Relaxed structures from a DFT study of interstitial Co in Dy2O3 (Ia-3)

They can include metastable forms and reference structures, such as a clean host or a free molecule. Learned potentials proposed many of the starting structures, and made any amorphous part.

A periodic cell (CoDy32O48, net moment 1 μB), relaxed in HSE06 with forces of up to 0.13 eV/Å left:
81
Lattice="0 0 -10.5989 0 10.5989 0 10.5989 0 0" pbc="T T T"
O 3.865 1.398 -9.606
O 6.799 3.95 -9.579
O 1.505 6.667 -9.578
O 9.101 9.239 -9.575
O 9.508 1.565 -9.271
O 1.053 3.84 -9.253
O 6.351 6.812 -9.251
O 4.278 9.105 -9.258
O 1.36 9.458 -9.214
O 6.675 1.056 -9.128
O 3.94 4.267 -9.122
O 9.222 6.327 -9.135
Dy 5.324 2.677 -8.319
Dy 10.576 7.897 -8.285
Co 0.745 0.02 -7.972
Dy 3.185 0.017 -7.97
Dy 8.297 0.017 -7.97
Dy 2.331 5.316 -7.97
Dy 7.601 5.317 -7.971
Dy 10.575 2.739 -7.655
Dy 5.325 7.957 -7.621
O 9.221 4.308 -6.804
O 3.94 6.366 -6.819
O 6.674 9.578 -6.813
O 1.359 1.179 -6.728
O 4.278 1.528 -6.683
O 6.35 3.821 -6.689
O 1.054 6.795 -6.687
O 9.505 9.066 -6.669
O 9.1 1.394 -6.366
O 1.505 3.968 -6.362
O 6.799 6.684 -6.361
O 3.865 9.234 -6.334
Dy 5.327 0.024 -5.3
Dy 10.577 -0.001 -5.272
Dy 2.657 2.35 -5.3
Dy 7.958 3.01 -5.319
Dy 0.014 5.321 -5.306
Dy 5.3 5.318 -5.318
Dy 2.649 7.644 -5.332
Dy 7.94 8.291 -5.304
O 6.814 1.397 -4.266
O 3.811 3.954 -4.268
O 9.106 6.683 -4.267
O 1.501 9.248 -4.264
O 9.561 3.819 -3.951
O 4.257 6.82 -3.955
O 1.057 1.512 -3.936
O 6.344 9.126 -3.94
O 3.942 1.074 -3.817
O 6.674 4.277 -3.822
O 1.382 6.367 -3.817
O 9.226 9.554 -3.798
Dy 5.309 2.675 -3.005
Dy 0.009 7.958 -3.001
Dy 2.328 0.017 -2.671
Dy 7.613 0.018 -2.671
Dy 2.995 5.315 -2.671
Dy 8.291 5.317 -2.67
Dy 0.01 2.676 -2.341
Dy 5.309 7.959 -2.337
O 9.226 1.081 -1.544
O 1.382 4.268 -1.524
O 6.674 6.357 -1.52
O 3.943 9.559 -1.524
O 6.344 1.508 -1.401
O 4.256 3.814 -1.386
O 9.56 6.815 -1.391
O 1.057 9.119 -1.407
O 1.501 1.385 -1.078
O 9.107 3.951 -1.074
O 3.81 6.679 -1.074
O 6.815 9.237 -1.076
Dy 10.578 0.034 -0.072
Dy 5.328 0.011 -0.04
Dy 7.941 2.342 -0.036
Dy 2.648 2.988 -0.008
Dy 0.013 5.314 -0.036
Dy 5.3 5.316 -0.024
Dy 7.958 7.623 -0.022
Dy 2.658 8.284 -0.042

A periodic cell (CoDy32O48, charge +5, net moment 2 μB), relaxed in HSE06 with forces of up to 0.18 eV/Å left:
81
Lattice="0 0 -10.5989 0 10.5989 0 10.5989 0 0" pbc="T T T"
O 3.774 1.373 -9.567
O 6.777 3.916 -9.567
O 1.509 6.718 -9.541
O 1 3.852 -9.265
O 6.615 1.139 -9.197
O 6.3 6.792 -9.234
O 4.192 9.115 -9.238
O 9.197 9.436 -9.204
O 10.027 1.249 -9.122
O 3.887 4.259 -9.136
O 9.181 6.328 -9.131
O 1.126 9.715 -8.908
Dy 5.225 2.706 -8.306
Dy 0.01 7.705 -8.292
Dy 2.334 5.291 -7.957
Dy 7.553 5.294 -7.957
Dy 3.076 10.593 -7.958
Dy 7.812 10.587 -7.961
Co 10.442 10.594 -7.956
Dy 0.011 2.88 -7.623
Dy 5.227 7.879 -7.607
O 1.126 0.871 -7.007
O 9.179 4.254 -6.784
O 3.886 6.327 -6.78
O 10.029 9.336 -6.794
O 9.202 1.14 -6.721
O 4.191 1.468 -6.675
O 6.3 3.793 -6.68
O 1.001 6.733 -6.65
O 6.614 9.446 -6.716
O 1.507 3.868 -6.373
O 6.777 6.668 -6.346
O 3.772 9.212 -6.349
Dy 7.875 3.019 -5.295
Dy 5.285 5.324 -5.298
Dy 2.622 7.607 -5.287
Dy 2.725 2.377 -5.248
Dy 10.592 5.265 -5.247
Dy 7.858 8.225 -5.215
Dy 5.222 10.553 -5.24
Dy 10.58 0.082 -5.03
O 6.835 1.318 -4.345
O 3.804 3.934 -4.263
O 9.097 6.653 -4.267
O 1.464 9.273 -4.242
O 1.106 1.567 -3.941
O 9.524 3.743 -3.946
O 4.238 6.806 -3.924
O 6.347 9.062 -3.903
O 3.954 1.063 -3.78
O 6.687 4.242 -3.841
O 1.354 6.331 -3.802
O 9.196 9.529 -3.815
Dy 5.304 2.678 -3
Dy 0 7.897 -3.002
Dy 2.981 5.294 -2.658
Dy 8.274 5.292 -2.657
Dy 2.378 10.591 -2.658
Dy 7.567 10.593 -2.658
Dy -0.001 2.687 -2.312
Dy 5.303 7.908 -2.315
O 9.196 1.054 -1.501
O 1.355 4.252 -1.516
O 6.688 6.345 -1.475
O 3.955 9.523 -1.534
O 6.346 1.523 -1.412
O 4.237 3.779 -1.391
O 9.523 6.841 -1.369
O 1.105 9.018 -1.374
O 1.466 1.312 -1.074
O 3.804 6.652 -1.052
O 9.098 3.932 -1.047
O 6.835 9.267 -0.972
Dy 10.581 10.504 -0.284
Dy 5.223 0.031 -0.075
Dy 7.86 2.359 -0.101
Dy 10.594 5.32 -0.07
Dy 2.725 8.209 -0.07
Dy 2.622 2.977 -0.026
Dy 5.288 5.261 -0.019
Dy 7.876 7.569 -0.017

A periodic cell (CoDy32O48, charge +3, net moment 2 μB), relaxed in HSE06 with forces of up to 0.12 eV/Å left:
81
Lattice="0 0 -10.5989 0 10.5989 0 10.5989 0 0" pbc="T T T"
Dy 2.657 3.001 -10.597
Dy 5.298 10.597 -10.596
O 3.797 1.378 -9.564
O 6.749 3.907 -9.631
O 1.477 6.681 -9.517
O 4.197 9.087 -9.256
O 9.537 1.472 -9.221
O 1.042 3.804 -9.215
O 6.434 6.856 -9.249
O 8.752 9.087 -9.219
O 6.644 1.084 -9.072
O 3.919 4.289 -9.121
O 1.331 9.607 -9.124
O 9.107 6.613 -8.861
Dy 5.25 2.667 -8.304
Dy 0.172 7.997 -8.198
Dy 2.985 0.024 -7.966
Dy 7.646 5.09 -8.022
Dy 8.252 0.206 -7.875
Dy 2.314 5.274 -7.931
Co 7.949 7.948 -7.949
Dy 5.126 7.899 -7.699
Dy 0.048 2.63 -7.594
O 6.79 9.283 -7.037
O 1.379 1.009 -6.776
O 9.254 4.213 -6.825
O 3.968 6.288 -6.773
O 4.256 1.493 -6.682
O 6.36 3.825 -6.676
O 7.145 6.809 -6.678
O 1.101 6.809 -6.641
O 9.464 9.04 -6.648
O 3.822 9.215 -6.38
O 9.148 1.39 -6.266
O 1.501 3.919 -6.333
Dy 5.255 0.013 -5.295
Dy 2.641 2.296 -5.299
Dy 7.967 3.001 -5.271
Dy 5.269 5.23 -5.26
Dy 0 5.299 -5.301
Dy 2.678 7.605 -5.261
Dy 0.025 10.591 -5.261
Dy 7.984 8.284 -5.123
O 6.786 1.361 -4.308
O 3.829 3.923 -4.282
O 9.088 6.65 -4.209
O 1.523 9.214 -4.233
O 6.314 9.12 -3.962
O 1.049 1.491 -3.913
O 9.562 3.812 -3.916
O 4.294 6.773 -3.938
O 3.943 1.01 -3.831
O 6.677 4.244 -3.794
O 1.381 6.332 -3.806
O 9.249 9.542 -3.758
Dy 5.301 2.633 -2.988
Dy 0.035 7.927 -2.969
Dy 7.603 0.035 -2.668
Dy 2.99 5.292 -2.653
Dy 2.309 0.005 -2.644
Dy 8.295 5.262 -2.63
Dy 10.597 2.664 -2.309
Dy 5.263 7.969 -2.329
O 9.221 1.053 -1.504
O 1.355 4.287 -1.467
O 6.648 6.354 -1.54
O 3.917 9.564 -1.492
O 6.336 1.485 -1.382
O 4.249 3.806 -1.385
O 1.005 9.123 -1.36
O 9.583 6.776 -1.337
O 3.775 6.682 -1.065
O 6.81 9.246 -1.089
O 1.469 1.374 -1.016
O 9.111 3.936 -0.991
Dy 7.913 7.612 -0.175
Dy 0.029 0.067 -0.038
Dy 7.93 2.296 -0.027
Dy 0.043 5.284 -0.003
Dy 5.274 5.305 -0.037
Dy 2.62 8.291 -0.037

A periodic cell (CoDy32O48, charge +2, net moment 1 μB), relaxed in HSE06 with forces of up to 0.14 eV/Å left:
81
Lattice="0 0 -10.5989 0 10.5989 0 10.5989 0 0" pbc="T T T"
Dy 2.645 2.996 -10.596
Dy 0.024 5.296 -10.583
Dy 5.3 10.596 -10.595
O 3.798 1.377 -9.565
O 6.755 3.91 -9.613
O 1.489 6.678 -9.524
O 6.397 6.836 -9.258
O 4.207 9.094 -9.253
O 8.892 9.145 -9.311
O 9.542 1.5 -9.226
O 1.04 3.81 -9.213
O 6.651 1.077 -9.082
O 3.92 4.28 -9.121
O 1.348 9.598 -9.126
O 9.124 6.567 -8.905
Dy 5.26 2.662 -8.302
Dy 0.138 7.992 -8.22
Dy 2.983 0.02 -7.966
Dy 7.63 5.137 -7.999
Dy 8.268 0.16 -7.898
Dy 2.315 5.277 -7.931
Co 7.949 7.948 -7.949
Dy 5.161 7.904 -7.677
Dy 0.039 2.635 -7.594
O 6.773 9.329 -6.992
O 1.378 1.017 -6.775
O 9.246 4.22 -6.815
O 3.95 6.299 -6.771
O 4.258 1.487 -6.684
O 6.356 3.797 -6.671
O 1.091 6.803 -6.644
O 7.005 6.751 -6.586
O 9.501 9.06 -6.639
O 3.809 9.218 -6.373
O 9.142 1.387 -6.284
O 1.5 3.92 -6.332
Dy 5.275 0.001 -5.314
Dy 2.653 2.301 -5.301
Dy 7.969 2.994 -5.275
Dy 5.317 5.276 -5.287
Dy 10.598 5.3 -5.302
Dy 2.671 7.605 -5.265
Dy 0.016 10.589 -5.267
Dy 7.972 8.275 -5.168
O 6.79 1.358 -4.303
O 3.843 3.935 -4.293
O 9.093 6.652 -4.216
O 1.517 9.22 -4.232
O 6.32 9.113 -3.957
O 1.056 1.5 -3.91
O 9.565 3.807 -3.914
O 4.29 6.78 -3.938
O 3.946 1.008 -3.834
O 6.684 4.249 -3.796
O 1.379 6.332 -3.804
O 9.241 9.54 -3.762
Dy 5.302 2.64 -3.001
Dy 0.028 7.931 -2.974
Dy 7.6 0.027 -2.668
Dy 2.994 5.29 -2.661
Dy 2.305 0.007 -2.637
Dy 8.298 5.27 -2.63
Dy 10.595 2.657 -2.297
Dy 5.27 7.965 -2.325
O 9.214 1.048 -1.502
O 1.352 4.289 -1.464
O 6.656 6.356 -1.536
O 3.919 9.564 -1.494
O 6.332 1.49 -1.384
O 4.242 3.797 -1.389
O 1.009 9.116 -1.36
O 9.577 6.783 -1.341
O 3.781 6.676 -1.067
O 6.804 9.244 -1.083
O 1.455 1.363 -1.005
O 9.108 3.939 -0.995
Dy 7.926 7.621 -0.13
Dy 10.58 0.021 -0.011
Dy 7.929 2.303 -0.023
Dy 5.282 5.307 -0.031
Dy 2.628 8.291 -0.033

A periodic cell (CoDy32O48, charge +2, net moment 3 μB), relaxed in HSE06 with forces of up to 0.12 eV/Å left:
81
Lattice="0 0 -10.5989 0 10.5989 0 10.5989 0 0" pbc="T T T"
Dy 0.022 5.29 -10.579
O 3.802 1.383 -9.567
O 6.769 3.935 -9.598
O 1.515 6.67 -9.536
O 8.965 9.189 -9.399
O 9.537 1.516 -9.228
O 1.05 3.798 -9.212
O 6.49 6.92 -9.194
O 4.22 9.089 -9.247
O 6.65 1.079 -9.092
O 3.932 4.293 -9.114
O 1.362 9.597 -9.126
O 9.188 6.493 -8.966
Dy 5.262 2.666 -8.302
Dy 0.158 7.97 -8.265
Dy 2.987 0.027 -7.968
Dy 7.633 5.138 -7.971
Dy 8.265 0.159 -7.926
Dy 2.312 5.27 -7.928
Co 7.949 7.948 -7.949
Dy 0.037 2.632 -7.595
Dy 5.141 7.926 -7.632
O 6.709 9.403 -6.931
O 1.367 1.004 -6.783
O 9.248 4.218 -6.805
O 3.936 6.299 -6.771
O 4.248 1.499 -6.685
O 6.36 3.781 -6.668
O 9.407 8.976 -6.703
O 1.079 6.806 -6.65
O 6.932 6.707 -6.498
O 3.784 9.226 -6.361
O 9.128 1.362 -6.299
O 1.496 3.914 -6.33
Dy 5.277 0.007 -5.318
Dy 2.645 2.294 -5.294
Dy 7.968 2.985 -5.27
Dy 0.005 5.293 -5.293
Dy 5.318 5.276 -5.29
Dy 2.666 7.594 -5.261
Dy 0.006 10.573 -5.281
Dy 7.926 8.264 -5.141
O 6.784 1.364 -4.294
O 3.824 3.929 -4.277
O 9.091 6.65 -4.218
O 1.502 9.211 -4.248
O 1.024 1.475 -3.928
O 9.567 3.801 -3.915
O 4.293 6.783 -3.932
O 6.301 9.126 -3.937
O 3.929 1.021 -3.823
O 6.684 4.247 -3.796
O 1.384 6.33 -3.802
O 9.228 9.535 -3.783
Dy 5.294 2.646 -3.002
Dy 0.028 7.929 -2.984
Dy 7.596 0.036 -2.666
Dy 3.004 5.293 -2.652
Dy 2.294 0.004 -2.647
Dy 8.301 5.261 -2.632
Dy 0.004 2.651 -2.296
Dy 5.271 7.967 -2.314
O 9.213 1.05 -1.502
O 1.369 4.276 -1.475
O 6.669 6.361 -1.515
O 3.915 9.566 -1.496
O 6.331 1.496 -1.383
O 4.274 3.822 -1.37
O 9.596 6.77 -1.361
O 1.005 9.113 -1.366
O 3.797 6.685 -1.05
O 6.806 9.246 -1.08
O 1.474 1.368 -1.021
O 9.113 3.933 -1.004
Dy 7.972 7.632 -0.158
Dy 5.293 0.004 -0.005
Dy 10.579 0.021 -0.008
Dy 7.929 2.312 -0.028
Dy 2.653 3.003 -0.004
Dy 5.292 5.322 -0.017
Dy 2.632 8.302 -0.037

A periodic cell (CoDy32O48, charge +4, net moment 3 μB), relaxed in HSE06 with forces of up to 0.15 eV/Å left:
81
Lattice="0 0 -10.5989 0 10.5989 0 10.5989 0 0" pbc="T T T"
O 3.817 1.379 -9.559
O 6.773 3.965 -9.59
O 1.442 6.686 -9.526
O 9.029 9.23 -9.435
O 9.544 1.539 -9.256
O 4.207 9.061 -9.264
O 1.057 3.792 -9.224
O 1.396 9.646 -9.15
O 6.652 1.095 -9.082
O 3.935 4.313 -9.116
O 6.666 7.083 -9.092
O 9.058 6.733 -8.613
Dy 5.252 2.668 -8.294
Dy 0.258 8.051 -8.225
Dy 3.007 0.03 -7.965
Dy 8.299 0.22 -7.996
Dy 7.598 5.078 -7.9
Dy 2.291 5.267 -7.933
Co 7.949 7.948 -7.949
Dy 5.041 7.845 -7.672
Dy 0.047 2.629 -7.603
O 6.839 9.163 -7.283
O 1.363 0.984 -6.781
O 9.245 4.203 -6.815
O 9.232 8.813 -6.805
O 4.242 1.505 -6.673
O 3.902 6.25 -6.747
O 6.353 3.758 -6.641
O 1.091 6.835 -6.633
O 6.868 6.666 -6.461
O 3.857 9.21 -6.371
O 9.124 1.332 -6.307
O 1.482 3.919 -6.338
Dy 2.634 2.319 -5.298
Dy 7.973 2.965 -5.252
Dy -0.001 5.299 -5.294
Dy 5.299 5.257 -5.264
Dy 0.03 0.031 -5.224
Dy 5.202 0.054 -5.238
Dy 2.672 7.597 -5.241
Dy 7.908 8.169 -5.086
O 6.768 1.36 -4.3
O 3.812 3.916 -4.255
O 1.503 9.22 -4.253
O 9.087 6.632 -4.177
O 6.286 9.119 -3.984
O 1.018 1.477 -3.935
O 9.565 3.805 -3.915
O 4.293 6.774 -3.921
O 3.915 1.027 -3.817
O 6.684 4.237 -3.772
O 1.381 6.335 -3.798
O 9.218 9.508 -3.829
Dy 5.295 2.645 -2.99
Dy 0.034 7.93 -2.982
Dy 7.606 0.047 -2.691
Dy 3 5.295 -2.666
Dy 2.298 0.002 -2.632
Dy 8.291 5.25 -2.608
Dy 0.003 2.652 -2.308
Dy 5.264 7.966 -2.316
O 9.213 1.06 -1.526
O 1.384 4.27 -1.481
O 6.679 6.388 -1.469
O 3.918 9.562 -1.501
O 6.332 1.492 -1.383
O 4.28 3.82 -1.363
O 1.005 9.121 -1.378
O 9.611 6.777 -1.314
O 6.811 9.264 -1.122
O 1.486 1.381 -1.043
O 9.129 3.937 -0.998
O 3.796 6.676 -1.046
Dy 7.989 7.727 -0.212
Dy 0.096 5.243 -0.06
Dy 5.268 5.266 -0.074
Dy 2.627 8.299 -0.057
Dy -0.001 0.04 -0.034
Dy 7.924 2.332 -0.046
Dy 2.664 2.978 0
Dy 5.299 10.597 -0.004

A periodic cell (CoDy32O48, charge +5, net moment 2 μB), relaxed in DD-RSH-CAM:
81
Lattice="0 0 -10.5989 0 10.5989 0 10.5989 0 0" pbc="T T T"
O 3.812 1.376 -9.551
O 6.767 3.915 -9.572
O 1.492 6.682 -9.574
O 9.111 9.169 -9.522
O 1.017 3.832 -9.259
O 6.673 1.087 -9.165
O 6.307 6.777 -9.228
O 4.243 9.124 -9.228
O 3.904 4.247 -9.125
O 9.185 6.235 -9.148
O 9.821 1.189 -8.956
O 1.288 9.606 -9.024
Dy 10.551 7.705 -8.359
Dy 5.272 2.678 -8.307
Dy 8.002 10.448 -8.087
Dy 3.127 0.005 -7.956
Dy 2.348 5.308 -7.979
Dy 7.553 5.288 -7.968
Co 0.151 10.549 -7.94
Dy 0.033 2.902 -7.653
Dy 5.264 7.899 -7.607
O 1.204 0.999 -6.854
O 9.183 4.231 -6.774
O 3.869 6.373 -6.767
O 9.876 9.37 -6.835
O 6.681 9.467 -6.752
O 4.23 1.484 -6.674
O 6.287 3.82 -6.681
O 0.96 6.748 -6.694
O 8.851 1.272 -6.372
O 1.512 3.909 -6.387
O 6.763 6.654 -6.324
O 3.811 9.235 -6.348
Dy 5.262 5.248 -5.373
Dy 2.509 7.687 -5.413
Dy 2.687 2.346 -5.282
Dy 7.863 3.087 -5.255
Dy 0.007 5.267 -5.251
Dy 5.285 10.593 -5.272
Dy 7.895 8.233 -5.24
Dy 10.569 0.054 -5.013
O 6.851 1.352 -4.303
O 3.762 3.973 -4.25
O 9.125 6.655 -4.268
O 1.448 9.282 -4.245
O 4.27 6.997 -4.013
O 1.088 1.553 -3.918
O 9.525 3.782 -3.924
O 6.327 9.037 -3.923
O 3.954 1.071 -3.805
O 6.626 4.29 -3.826
O 1.444 6.372 -3.844
O 9.19 9.515 -3.784
Dy 5.287 2.679 -2.987
Dy 0.011 7.892 -2.989
Dy 2.375 0.01 -2.641
Dy 7.569 0.001 -2.648
Dy 2.91 5.224 -2.598
Dy 8.267 5.302 -2.648
Dy 10.574 2.657 -2.307
Dy 5.353 7.99 -2.216
O 9.183 1.047 -1.487
O 1.36 4.219 -1.514
O 6.663 6.338 -1.49
O 3.94 9.559 -1.482
O 6.348 1.534 -1.398
O 4.206 3.769 -1.375
O 9.542 6.795 -1.388
O 1.094 9.047 -1.388
O 1.449 1.318 -1.051
O 3.785 6.675 -1.141
O 9.092 3.913 -1.048
O 6.801 9.249 -1.008
Dy 10.535 10.481 -0.242
Dy 7.875 2.344 -0.067
Dy 10.584 5.294 -0.074
Dy 5.259 0.041 -0.046
Dy 2.632 2.939 -0.001
Dy 5.279 5.274 -0.026
Dy 7.915 7.556 -0.013
Dy 2.691 8.251 -0.032

A periodic cell (CoDy32O48, charge +4, net moment 1 μB), relaxed in DD-RSH-CAM with forces of up to 0.10 eV/Å left:
81
Lattice="0 0 -10.5989 0 10.5989 0 10.5989 0 0" pbc="T T T"
Dy 2.662 2.986 -10.596
Dy 5.3 10.597 -10.597
O 3.809 1.381 -9.559
O 6.764 3.952 -9.614
O 1.48 6.668 -9.523
O 4.189 9.08 -9.256
O 8.822 9.119 -9.263
O 9.524 1.48 -9.228
O 1.055 3.79 -9.219
O 6.642 1.108 -9.08
O 3.932 4.3 -9.128
O 6.636 7.076 -9.118
O 1.345 9.613 -9.132
O 9.118 6.635 -8.819
Dy 5.25 2.678 -8.293
Dy 0.218 7.98 -8.226
Dy 2.982 0.036 -7.968
Dy 7.668 5.081 -7.981
Dy 8.228 0.216 -7.915
Dy 2.316 5.261 -7.929
Co 7.949 7.948 -7.948
Dy 5.081 7.917 -7.67
Dy 0.048 2.619 -7.604
O 6.778 9.263 -7.076
O 1.366 0.997 -6.769
O 9.255 4.189 -6.817
O 3.953 6.284 -6.765
O 9.262 8.821 -6.778
O 4.243 1.507 -6.678
O 6.373 3.817 -6.668
O 1.11 6.816 -6.641
O 7.074 6.777 -6.634
O 3.818 9.228 -6.374
O 9.133 1.345 -6.283
O 1.489 3.915 -6.339
Dy 5.222 0.035 -5.264
Dy 2.637 2.31 -5.301
Dy 7.968 2.982 -5.262
Dy 5.264 5.221 -5.263
Dy 10.598 5.299 -5.3
Dy 0.036 0.034 -5.222
Dy 2.68 7.604 -5.25
Dy 7.916 8.227 -5.082
O 6.769 1.366 -4.301
O 3.823 3.921 -4.267
O 9.08 6.641 -4.19
O 1.508 9.218 -4.243
O 6.285 9.133 -3.953
O 1.032 1.475 -3.922
O 9.559 3.809 -3.916
O 4.301 6.769 -3.932
O 3.922 1.031 -3.822
O 6.678 4.243 -3.791
O 1.382 6.338 -3.81
O 9.229 9.523 -3.818
Dy 5.302 2.636 -2.987
Dy 0.036 7.928 -2.982
Dy 7.605 0.048 -2.679
Dy 2.987 5.301 -2.662
Dy 8.292 5.25 -2.62
Dy 2.312 10.595 -2.637
Dy 10.595 2.661 -2.312
Dy 5.262 7.968 -2.316
O 9.22 1.054 -1.507
O 1.376 4.266 -1.476
O 6.668 6.373 -1.48
O 3.916 9.558 -1.488
O 6.338 1.488 -1.382
O 4.267 3.822 -1.377
O 0.997 9.127 -1.366
O 9.613 6.763 -1.345
O 3.791 6.677 -1.055
O 6.817 9.255 -1.109
O 1.476 1.376 -1.032
O 9.128 3.931 -0.997
Dy 7.981 7.669 -0.217
Dy 5.262 5.262 -0.077
Dy 0.036 0.076 -0.035
Dy 7.929 2.315 -0.036
Dy 0.077 5.262 -0.035
Dy 2.619 8.292 -0.048

A periodic cell (CoDy32O48, charge +3, net moment 4 μB), relaxed in DD-RSH-CAM:
81
Lattice="0 0 -10.5989 0 10.5989 0 10.5989 0 0" pbc="T T T"
O 3.81 1.383 -9.56
O 6.761 3.943 -9.604
O 1.476 6.68 -9.524
O 8.926 9.192 -9.362
O 4.194 9.086 -9.259
O 9.535 1.52 -9.239
O 1.057 3.799 -9.214
O 6.534 6.97 -9.181
O 6.648 1.1 -9.09
O 3.931 4.302 -9.119
O 1.364 9.623 -9.142
O 9.094 6.659 -8.734
Dy 5.253 2.669 -8.302
Dy 0.216 8.015 -8.215
Dy 2.989 0.029 -7.97
Dy 7.628 5.088 -7.952
Dy 8.269 0.209 -7.945
Dy 2.309 5.268 -7.927
Co 7.949 7.948 -7.949
Dy 5.083 7.881 -7.681
Dy 0.045 2.628 -7.596
O 6.803 9.237 -7.163
O 1.368 0.995 -6.778
O 9.25 4.197 -6.807
O 3.934 6.273 -6.754
O 4.242 1.498 -6.683
O 6.362 3.777 -6.659
O 9.363 8.926 -6.716
O 1.105 6.81 -6.638
O 6.971 6.704 -6.535
O 3.823 9.216 -6.373
O 9.136 1.354 -6.293
O 1.489 3.914 -6.337
Dy 5.229 0.031 -5.279
Dy 2.635 2.305 -5.294
Dy 7.975 2.975 -5.261
Dy 0.002 5.296 -5.295
Dy 5.318 5.265 -5.28
Dy 0.012 10.58 -5.265
Dy 2.674 7.593 -5.249
Dy 7.941 8.222 -5.114
O 6.772 1.36 -4.302
O 3.833 3.922 -4.273
O 9.096 6.644 -4.189
O 1.503 9.208 -4.241
O 6.299 9.124 -3.978
O 1.024 1.467 -3.928
O 9.565 3.808 -3.911
O 4.297 6.772 -3.931
O 3.924 1.02 -3.83
O 6.691 4.238 -3.787
O 1.384 6.332 -3.799
O 9.227 9.521 -3.789
Dy 5.295 2.647 -2.994
Dy 0.032 7.926 -2.972
Dy 7.598 0.038 -2.679
Dy 3.006 5.292 -2.66
Dy 2.293 0.005 -2.638
Dy 8.299 5.259 -2.619
Dy 0.003 2.65 -2.304
Dy 5.267 7.97 -2.327
O 9.206 1.058 -1.511
O 1.374 4.277 -1.468
O 6.67 6.375 -1.509
O 3.915 9.564 -1.499
O 6.333 1.489 -1.387
O 4.275 3.83 -1.37
O 1.001 9.123 -1.367
O 9.598 6.771 -1.321
O 3.796 6.688 -1.057
O 6.801 9.252 -1.109
O 1.466 1.375 -1.026
O 9.125 3.937 -0.997
Dy 7.956 7.673 -0.185
Dy 5.296 0.001 -0.003
Dy 10.58 0.032 -0.018
Dy 7.922 2.322 -0.037
Dy 2.664 2.992 -0.004
Dy 0.069 5.266 -0.02
Dy 5.286 5.316 -0.033
Dy 2.625 8.303 -0.049

A periodic cell (CoDy32O48, charge +2, net moment 3 μB), relaxed in DD-RSH-CAM with forces of up to 0.21 eV/Å left:
81
Lattice="0 0 -10.5989 0 10.5989 0 10.5989 0 0" pbc="T T T"
O 3.802 1.383 -9.584
O 6.786 3.922 -9.58
O 1.46 6.692 -9.634
O 9.092 9.226 -9.584
O 9.546 1.496 -9.252
O 6.327 6.792 -9.251
O 1.037 3.804 -9.247
O 3.919 4.276 -9.157
O 4.248 9.094 -9.242
O 6.657 1.06 -9.123
O 9.213 6.355 -9.12
O 1.358 9.567 -9.141
Dy 5.285 2.665 -8.303
Dy 10.589 7.969 -8.323
Dy 2.276 5.324 -8.136
Dy 2.983 0.013 -8.019
Dy 7.594 5.288 -8.01
Dy 8.267 10.59 -7.998
Dy 10.585 2.614 -7.658
Dy 5.287 7.935 -7.637
O 9.202 4.208 -6.876
O 6.65 9.516 -6.859
O 1.359 1.033 -6.81
O 4.246 1.478 -6.709
O 6.338 3.826 -6.666
O 1.095 6.801 -6.701
O 9.544 9.098 -6.692
O 3.822 6.182 -6.649
O 9.082 1.355 -6.386
O 6.805 6.68 -6.383
O 3.822 9.242 -6.416
O 1.535 3.969 -6.341
Dy 10.399 5.349 -5.414
Dy 5.328 0.012 -5.349
Dy 10.544 0.01 -5.313
Dy 2.636 2.19 -5.33
Dy 7.936 2.946 -5.33
Co 2.639 5.179 -5.328
Dy 2.632 7.82 -5.332
Dy 7.934 8.316 -5.33
Dy 5.473 5.351 -5.246
O 6.787 1.356 -4.275
O 3.739 3.965 -4.316
O 9.066 6.68 -4.277
O 1.45 9.243 -4.244
O 1.024 1.478 -3.951
O 9.533 3.825 -3.993
O 1.449 6.183 -4.011
O 4.171 6.798 -3.961
O 6.323 9.097 -3.97
O 3.913 1.03 -3.85
O 6.67 4.209 -3.785
O 9.22 9.516 -3.804
Dy 5.284 2.617 -3.005
Dy 10.582 7.935 -3.024
Dy 8.277 5.287 -2.651
Dy 7.603 10.588 -2.664
Dy 2.288 0.014 -2.641
Dy 2.998 5.32 -2.524
Dy 10.585 2.666 -2.354
Dy 5.284 7.968 -2.34
O 9.213 1.06 -1.539
O 1.354 4.276 -1.502
O 6.658 6.355 -1.54
O 3.914 9.565 -1.52
O 6.324 1.495 -1.409
O 4.234 3.802 -1.41
O 9.543 6.792 -1.41
O 1.023 9.094 -1.419
O 1.47 1.384 -1.075
O 9.083 3.922 -1.08
O 6.776 9.225 -1.077
O 3.81 6.693 -1.028
Dy 7.936 2.301 -0.031
Dy 2.635 2.967 -0.028
Dy 5.325 5.295 -0.032
Dy 10.544 5.294 -0.03
Dy 7.935 7.62 -0.031
Dy 2.635 8.325 -0.031
Dy 5.298 10.597 -0.016
Dy 10.572 10.598 -0.046
